Computed values

As measured, SrSi2 (P4332) has a volume of 23.04 Å³/atom (diffraction). With PET-OMAD-S (machine-learned potential), we obtain for trigonal SrSi$_{2}$ (P$\bar{3}$m1) a volume of 22.6 Å³/atom.
Calculations on orthorhombic Ru$_{3}$Ir (Imm2) with PBEsol yield a volume of 13.5 Å³/atom.